DFT results

- ZrTaSe4, sheet: PBEsol work function 5.0 eV
- LiCuClBr (P3m1): optB88-vdW (remark: without LO-TO splitting) highest zone-center phonon 373 cm-1
- CdS (P3_221), constrained to the HgS lattice: LDA (remark: doubtful: the gap is so narrow that the bands may be crossed or inverted) calculated band gap 0.1 eV [expt.: unstrained CdS (P63mc): band gap 2.42 eV]
- InGa2Al3N6 (P3m1), -2.4% biaxial strain in the (10-10) plane: PBE energy relative to the unstrained cell 15.55 meV/atom, mean in-plane stress, positive in tension -8.926 GPa
- Zn2SSe (Cm): PET-OMAD-S (machine-learned potential) volume 21 Å³/atom
- ZnNiO2 (R-3m), on the lattice of CdNiO2: LDA largest spin moment on one atom 1.495 μB
- BaFe2PAs (I4mm), +3.6% uniaxial deformation along [110]: PET-OMat-S (machine-learned potential) energy relative to the unstrained cell 10.01 meV/atom, uniaxial stress, positive in tension 4.553 GPa
- Cd2Sb2O7 (C2/m): PBE hole mass (harmonic mean over directions) 2.143 m_e, shear modulus (Hill average) 22.63 GPa, Young's modulus (Hill average) 61.80 GPa, Poisson's ratio (Hill average) 0.365, longitudinal speed of sound in a polycrystal 4.456 km/s
- Fe4ZnB4Si (Cmmm), non-spin-polarized: LAK (remark: doubtful: it includes the strain energy of another functional's geometry) energy relative to the ferromagnetic start 482.6 meV per Fe atom
- SrClI (F-43m): MACE-MPA-0 (machine-learned potential) (remark: without LO-TO splitting) highest zone-center phonon 112 cm-1
- Ti4NbN5 (R-3m): PBEsol density of states within about 0.2 eV of the Fermi level 0.429 states/eV per atom
- InGaP2 (P3m1), +3% biaxial strain in the (0001) plane: HSE06@PBE calculated smallest direct gap 1.014 eV [expt.: unstrained Ga0.5In0.5P (alloy, F-43m): band gap 1.9 eV (298 K, direct, random alloy (disordered Ga/In))]